Calculated properties

Task: estimate the r2SCAN+SOC result for Zr3TiC2Sn2 (space group P3m1).
Answer: density of states within about 0.2 eV of the Fermi level 0.415 states/eV per atom

Task: estimate the sX-LDA result for PbHg2ZnTe4 (space group I-4).
Answer: calculated band gap 0.81 eV

Q: What does DFT (r2SCAN) give for Zr3Pd5 (space group P4/mmm) (+2.25% uniaxial strain along [110])?
A: The density of states within about 0.2 eV of the Fermi level is 0.496 states/eV per atom, the energy relative to the unstrained cell is 5.541 meV/atom and the uniaxial stress, positive in tension is 4.490 GPa.

Q: What does DFT-PBEsol give for Co2Ti (space group Cmmm, No. 65)?
A: The volume is 11.5 Å³ per atom.
Experiment gives Co2Ti (Fd-3m) a volume of 12.55 Å³/atom (diffraction).

Q: What does PET-OMAD-S (machine-learned potential) give for Ti6GaSn (space group Pmm2)?
A: The volume is 16.6 Å³ per atom.

Task: estimate the r2SCAN+rVV10 result for ReTe2Cl12 (space group P-1).
Answer: net moment 0.20 μB per atom

Q: What does GW (G₀W₀@r2SCAN) give for C3H20Cl2N2O5Pt (space group P-1, No. 2) (P = 1 GPa)?
A: The calculated band gap is 4.69 eV.

Q: What does AM05 give for Lu5CSe4 (space group I4/m, No. 87) (remark: doubtful: it includes the strain energy of another functional's geometry)?
A: The energy of formation is -1.43 eV per atom.

Task: estimate the hybrid DFT (HSE06) result for Al2Ba3Ge2 (space group Immm, No. 71).
Answer: bulk modulus 36 GPa

Task: estimate the DFT-PBEsol result for Ga3Rh4Zr (space group R-3m, No. 166) (-1% equibiaxial strain in (0001)).
Answer: density of states within about 0.2 eV of the Fermi level 0.544 states/eV per atom, energy relative to the unstrained cell 2.945 meV/atom and mean in-plane stress, positive in tension -3.084 GPa

Task: estimate the LAK result for GaTi3 (space group I4/mmm, No. 139) (+3% equibiaxial strain in (001)).
Answer: density of states within about 0.2 eV of the Fermi level 0.816 states/eV per atom and mean Fermi velocity 2.534 10⁵ m/s

Q: What does vdW-DF3-opt1 give for W6Zr7O30 (space group P3, No. 143)?
A: The volume is 13.8 Å³ per atom.

Task: estimate the DFT-PBEsol result for Fe2HfYCGe2 (space group Cm, No. 8) (P = 7.5 GPa).
Answer: density of states within about 0.2 eV of the Fermi level 0.496 states/eV per atom

Task: estimate the TM result for Hf2Ti2IrCu (space group P4/mmm) (-2.4% biaxial strain in the (001) plane).
Answer: density of states within about 0.2 eV of the Fermi level 0.494 states/eV per atom

Task: estimate the hybrid DFT (HSE06) result for Ca5Te4Se (space group C2/m, No. 12) (remark: doubtful: it includes the strain energy of another functional's geometry).
Answer: energy of formation -1.90 eV per atom

Task: estimate the DFT (LDA) result for CrRuCe (space group Imma, No. 74) (remark: not the ground state; doubtful).
Answer: density of states within about 0.2 eV of the Fermi level 1.439 states/eV per atom